formula  space group  method  volume [Å^3/atom]  measured
BeTe  P42/mnm  HSE06  23.4  -
RbTaI2Br4  Ama2  r2SCAN+rVV10  38.5  -
Li2CuP (lithium copper phosphide)  P63/mmc  HSE06  13.5  volume 13.67 Å³/atom (150 K, diffraction)
antifluorite Rh2As  -  B3LYP  15.9  -
TlLu7Ge4O20  P1  r2SCAN  12.9  -
TlTc2O8 (thallium technetium oxide)  P-1  r2SCAN+rVV10  16.3  -
ThSnTe3  Pnma  r2SCAN+rVV10  39.1  -
AsSe2  C2  r2SCAN+rVV10  26.5  -
V2GeAs  P21/m  r2SCAN  16.0  -
Hf6Os5Ag2 intermetallic  I4/mmm  r2SCAN  17.4  -
TiMo2Al intermetallic  Fm-3m  r2SCAN  15.4  -
Ba5Sn3O  I4/mcm  r2SCAN+rVV10  37.9  -